First-principles data

| crystal | symmetry | system | lab value | method | remark | cell volume per atom [Å3/atom] |
|---|---|---|---|---|---|---|
| cotunnite-type PbBr2 | Pnma | at 4 GPa | PbBr2 (Pnma) at ambient pressure: volume 30.34 Å³/atom (diffraction) | DFT-LDA | - | 25.7 |
| CuScCaTe$_{3}$ | P2$_{1}$/m | - | - | r²SCAN | - | 27.5 |
| MnLiSb | P4/nmm | - | - | MACE-MPA-0 (machine-learned potential) | not the ground state | 21.8 |
| W2GaP | P4mm | - | - | HSE | - | 14.6 |
| anti-rutile dititanium nitride | - | - | volume 12.37 Å³/atom (diffraction) | GFN1-xTB (tight binding) | - | 12.3 |
| Cs$_{2}$SeCl$_{4}$Br$_{2}$ | I4/mmm | ε$_{biax}$ = -3% in the (001) plane | - | r²SCAN | - | 31.8 |
| AlCd$_{3}$ScO$_{6}$ | R3m | - | - | DFT-LDA | - | 12.9 |
| AlBiO$_{3}$ | Cm | - | - | MACE-MPA-0 (machine-learned potential) | - | 12.5 |
| TaSi4C5 | Cm | - | - | GGA-PBEsol | - | 10.9 |
| Mo$_{4}$NbTi | F$\bar{4}$3m | - | - | MS1 | - | 16.9 |
| TaB$_{2}$F$_{8}$ | C2/m | - | - | rev-vdW-DF2 | - | 13.8 |
| In$_{2}$SSe$_{2}$ | C2/m | - | - | r²SCAN | - | 25.6 |
| InNiAu$_{2}$ | I$\bar{4}$m2 | - | - | WC | - | 16.3 |
| chalcopyrite AgAlSe2 | I-42d | -1% uniaxial strain along [001] | unstrained AgAlSe2 (I-42d): volume 23.83 Å³/atom (diffraction) | r²SCAN | - | 24.6 |
| Heusler AlCo$_{2}$Ti | Fm$\bar{3}$m | - | - | EAM (force field) | - | 13.8 |
| TiNbAgAl5 | P4/mmm | - | - | PET-OMat-S (machine-learned potential) | - | 16.5 |
| Ga$_{2}$Pd | Fm$\bar{3}$m | - | - | r²SCAN-L | - | 17.7 |
| GaTa | P2$_{1}$/m | - | - | rMS-RPBEl | - | 16.2 |
| ZnMnLa$_{2}$N | P4/mmm | - | - | PET-OMat-S (machine-learned potential) | - | 20.5 |
| BiRbSe$_{2}$ | R$\bar{3}$m | - | - | PET-OMat-S (machine-learned potential) | - | 33.0 |
| Ag5Cu | P4/mmm | - | - | TM | - | 15.9 |
| ordered Si$_{0.5}$Ge$_{0.25}$Sn$_{0.25}$ | Cm | - | - | rMS-RPBEl | - | 19.3 |
| Co$_{4}$CuNb | F$\bar{4}$3m | - | - | PET-OMat-S (machine-learned potential) | - | 12.1 |
| Hg$_{4}$S$_{2}$SeTe | R3m | - | - | LDA+U | - | 27.7 |